CuAl₇Ru₈O₃₂ in P1̄ | r²SCAN (remark: the magnetic order is undecided) | largest local moment: 1.40 μB | saturation magnetic polarisation Js: 0.00 T
CrCu₄₈Sn₁₅ in Fmm2 | r²SCAN (remark: the magnetic order is undecided) | largest local moment: 3.61 μB | saturation magnetic polarisation Js: 0.00 T | magnitude of the spin polarisation P at the Fermi energy: 0.00 % | energy of the lowest non-ferromagnetic order relative to the ferromagnetic state: -4 meV per magnetic atom
Ti3Zn2N in P4132 | r²SCAN | largest local moment: 0.46 μB | saturation magnetic polarisation Js: 0.33 T | magnitude of the spin polarisation P at the Fermi energy: 45 % | energy of the lowest non-ferromagnetic order relative to the ferromagnetic state: 9 meV per magnetic atom
MnNi₃Ge₂ in P2₁/m | r2SCAN+rVV10 | largest local moment: 3.57 μB | saturation magnetic polarisation Js: 0.00 T | magnitude of the spin polarisation P at the Fermi energy: 0.00 % | energy of the lowest non-ferromagnetic order relative to the ferromagnetic state: -12 meV per magnetic atom
Cs₃Ir₂O₈ in R3̄m | r²SCAN (remark: the magnetic order is undecided) | largest local moment: 0.43 μB | saturation magnetic polarisation Js: 0.13 T | magnitude of the spin polarisation P at the Fermi energy: 100 % | energy of the lowest non-ferromagnetic order relative to the ferromagnetic state: 3 meV per magnetic atom
Ba₂CrO₄ in P2₁/c | HSE06 (remark: the magnetic order is undecided) | largest local moment: 1.49 μB | saturation magnetic polarisation Js: 0.10 T | energy of the lowest non-ferromagnetic order relative to the ferromagnetic state: -20 meV per magnetic atom
ScFe₄Al₈ in I4/mmm | r²SCAN | largest local moment: 1.92 μB | saturation magnetic polarisation Js: 0.42 T | magnitude of the spin polarisation P at the Fermi energy: 44 % | energy of the lowest non-ferromagnetic order relative to the ferromagnetic state: 10 meV per magnetic atom; vs experimental value: ordered moment 1.19 μB (single crystal, for Fe, 8 K, single-crystal neutron diffraction)
Mn₁₆Rh₁₅GaSi₁₆ in Cm | r²SCAN | largest local moment: 3.78 μB | saturation magnetic polarisation Js: 1.04 T | magnitude of the spin polarisation P at the Fermi energy: 39 % | energy of the lowest non-ferromagnetic order relative to the ferromagnetic state: 9 meV per magnetic atom
FePt₂Cu in P4/mmm | r²SCAN | largest local moment: 3.50 μB | saturation magnetic polarisation Js: 0.00 T | magnitude of the spin polarisation P at the Fermi energy: 0.00 % | energy of the lowest non-ferromagnetic order relative to the ferromagnetic state: -141 meV per magnetic atom
Sc8VN6 in R-3 | r2SCAN+rVV10 | largest local moment: 1.49 μB | saturation magnetic polarisation Js: 0.00 T | magnitude of the spin polarisation P at the Fermi energy: 0.00 % | energy of the lowest non-ferromagnetic order relative to the ferromagnetic state: -19 meV per magnetic atom
Co25Ru4 in I-43m | r²SCAN | largest local moment: 2.05 μB | saturation magnetic polarisation Js: 1.85 T | magnitude of the spin polarisation P at the Fermi energy: 63 % | energy of the lowest non-ferromagnetic order relative to the ferromagnetic state: 31 meV per magnetic atom
SrCaMnO₄ in I4mm | r²SCAN | largest local moment: 2.40 μB | saturation magnetic polarisation Js: 0.00 T | energy of the lowest non-ferromagnetic order relative to the ferromagnetic state: -75 meV per magnetic atom
MgV2Ga4 in I4/mmm | r²SCAN | largest local moment: 1.85 μB | saturation magnetic polarisation Js: 0.00 T | magnitude of the spin polarisation P at the Fermi energy: 0.00 % | energy of the lowest non-ferromagnetic order relative to the ferromagnetic state: -218 meV per magnetic atom
Mn₂HfSe₆ in P3̄m1 | r2SCAN+rVV10 (remark: the magnetic order is undecided) | largest local moment: 3.38 μB | saturation magnetic polarisation Js: 0.35 T | magnitude of the spin polarisation P at the Fermi energy: 86 % | energy of the lowest non-ferromagnetic order relative to the ferromagnetic state: 0.0 meV per magnetic atom
Mn₃GaN in R3̄m | revTPSS | largest local moment: 1.53 μB | saturation magnetic polarisation Js: 0.00 T | magnitude of the spin polarisation P at the Fermi energy: 0.00 % | energy of the lowest non-ferromagnetic order relative to the ferromagnetic state: -43 meV per magnetic atom; vs experimental value: Mn3GaN (cubic, Pm-3m): ordered moment 2.34 μB (for Mn, 4.2 K)
K₄Na₄W₇MoO₂₄ in P4mm | r2SCAN+rVV10 (remark: the magnetic order is undecided) | largest local moment: 0.72 μB | saturation magnetic polarisation Js: 0.04 T | magnitude of the spin polarisation P at the Fermi energy: 1 % | energy of the lowest non-ferromagnetic order relative to the ferromagnetic state: -4 meV per magnetic atom
BaNi in R3̄m | r2SCAN+rVV10 (remark: the magnetic order is undecided) | largest local moment: 0.34 μB | saturation magnetic polarisation Js: 0.00 T | magnitude of the spin polarisation P at the Fermi energy: 0.00 % | energy of the lowest non-ferromagnetic order relative to the ferromagnetic state: -1 meV per magnetic atom
CoSn in P6₃/mmc | r²SCAN (remark: the magnetic order is undecided) | largest local moment: 1.35 μB | saturation magnetic polarisation Js: 0.00 T | magnitude of the spin polarisation P at the Fermi energy: 0.00 % | energy of the lowest non-ferromagnetic order relative to the ferromagnetic state: -3 meV per magnetic atom
LiCa₇V₈O₁₆ in C2/m | r²SCAN | largest local moment: 2.10 μB | saturation magnetic polarisation Js: 0.00 T | magnitude of the spin polarisation P at the Fermi energy: 0.00 % | energy of the lowest non-ferromagnetic order relative to the ferromagnetic state: -160 meV per magnetic atom
Li₂Cr₃TiO₈ in R3̄m | r2SCAN+U (remark: the magnetic order is undecided) | largest local moment: 2.25 μB | saturation magnetic polarisation Js: 0.66 T | magnitude of the spin polarisation P at the Fermi energy: 100 % | energy of the lowest non-ferromagnetic order relative to the ferromagnetic state: 4 meV per magnetic atom
Zr₂V₂FeCo in P2₁/m | r²SCAN | largest local moment: 2.33 μB | saturation magnetic polarisation Js: 0.00 T | magnitude of the spin polarisation P at the Fermi energy: 0.00 % | energy of the lowest non-ferromagnetic order relative to the ferromagnetic state: -20 meV per magnetic atom
InOsO4 in P2/c | r²SCAN | largest local moment: 1.21 μB | saturation magnetic polarisation Js: 0.00 T | energy of the lowest non-ferromagnetic order relative to the ferromagnetic state: -101.9 meV per magnetic atom
Fe6CoGe in R-3m | r²SCAN | largest local moment: 2.93 μB | saturation magnetic polarisation Js: 2.18 T | magnitude of the spin polarisation P at the Fermi energy: 37 % | energy of the lowest non-ferromagnetic order relative to the ferromagnetic state: 47 meV per magnetic atom
orthorhombic Mn₂B | r²SCAN | largest local moment: 2.55 μB | saturation magnetic polarisation Js: 0.00 T | magnitude of the spin polarisation P at the Fermi energy: 0.00 % | energy of the lowest non-ferromagnetic order relative to the ferromagnetic state: -316 meV per magnetic atom